potassium tetraborate in P-1, no. 2; PBE+D3; E_form -2.43 eV atom⁻¹ [measured: K2B4O7 (phase not stated): formation enthalpy = -796.9 kcal/mol, or -2.658 eV/atom (polycrystal, 298 K, solution calorimetry)]
potassium chloride; r2SCAN+D3; highest vibrational frequency at Γ including longitudinal-transverse optical splitting 217 cm-1; LO(Γ) frequency 217 cm-1 [measured: zone-centre LO phonon = 212 cm⁻¹ (NaCl structure, electric-field-induced Raman)]
K2S in Fm-3m, on the r2SCAN+rVV10 structure; G0W0 from HSE06; theoretical minimum direct energy gap 4.81 eV
C14 Fe2Ta; PBE; local spin moment on Ta 0.11 μ_B; local spin moment on Fe 1.52 μ_B
alpha-strontium phosphate; vdW-DF2; effective isotropic shear modulus μ 39.7 GPa; polycrystalline elastic modulus E 103 GPa; isotropic Poisson's ratio 0.299; C11 138 GPa; C12 61.2 GPa; C13 48.9 GPa
chalcopyrite copper aluminum disulfide; AM05; average volume per atom 18.2 Å3/atom [measured: volume = 18.38 Å³/atom (diffraction)]
B1 barium selenide; SCAN (remark: without LO-TO splitting); top zone-centre optical mode 107 cm-1 [measured: highest zone-centre phonon = 100 cm⁻¹ (infrared reflection TO mode)]
bismuth telluroiodide in P3m1, no. 156; RPBE (remark: it relaxed far from the starting structure); static dielectric constant κ 20.4
potassium dimolybdate in P-1, no. 2; r2SCANh; theoretical VBM–CBM gap 4.71 eV
sellaite (magnesium fluoride); BLYP (remark: the highest of several in any direction); LO(Γ) frequency 584 cm-1
Co3O4 in Fd-3m; HSE06+D3 (remark: D3 may have made this false); average volume per atom 9.2 Å3/atom [measured: volume = 9.37 Å³/atom (diffraction)]
gallium antimonide; BEEF-vdW; zone-center transverse-optic mode frequency ωTO 205 cm-1 [measured: zone-centre TO phonon = 27.6 meV]